- InAlSb2 (P-4m2): PET-OMAD-S+D3(BJ) (machine-learned potential) relative total energy (Cm phase taken as zero) -3.22 meV per atom
- Al2NP (R-3m, No. 166): PBE ρ0λ averaged over transport directions 13.42 10⁻¹⁶ Ω m², ρλ perpendicular to the c-axis 11.47 10⁻¹⁶ Ω m², product of resistivity and electron mean free path along the c direction 20.31 10⁻¹⁶ Ω m², isotropic Poisson ratio (VRH) 0.361, speed of sound (longitudinal, polycrystalline) 7.694 km s⁻¹, polycrystalline shear wave velocity 3.588 km s⁻¹
- ordered Cd0.5Hg0.5O (P4/mmm, No. 123): PBE cell volume per atom 14.3 Å³/atom [measured: Cd0.5Hg0.5O (C2/m): volume 15.04 Å³/atom (diffraction)]
- perovskite KNiF3 (Pm-3m, No. 221), biaxial ε∥ = -0.8%, (001) plane: CHGNet 0.3.0+D3(BJ) (machine-learned potential) (remark: without LO-TO splitting) highest Γ-point phonon frequency 349 1/cm [measured: unstrained KNiF3 (cubic perovskite, Pm-3m): highest zone-centre phonon 446 cm⁻¹ (infrared-active stretching mode, infrared spectroscopy)]
- AlB4As5 (R3m, No. 160): rSCAN (remark: doubtful: the gap is so narrow that the bands may be crossed or inverted) calculated lowest direct bandgap 0.996 eV
- Cd2Cu3S3Se2 (R3m, No. 160): PBEsol volumetric mass density 5.288 g/cm^3, mean NN distance 2.341 Å, lattice constant a 3.881 Å, lattice parameter c 48.36 Å, average Cu-site bond length (4 nearest neighbors) 2.326 Å
- NbNi2Ga (P4/mmm, No. 123): PBEsol density of states within about 0.2 eV of the Fermi energy 0.682 states/eV per atom, Fermi-surface average of vF 4.496 10⁵ m/s
- PdCoOSe (R3m, No. 160), fixed PdCoOTe cell: r2SCAN density of states within about 0.2 eV of the Fermi energy 0.654 states/eV per atom, Fermi-surface average of vF 3.092 10⁵ m/s, spin polarisation near the Fermi level -41.21 %, largest atomic spin magnetic moment 2.421 μ_B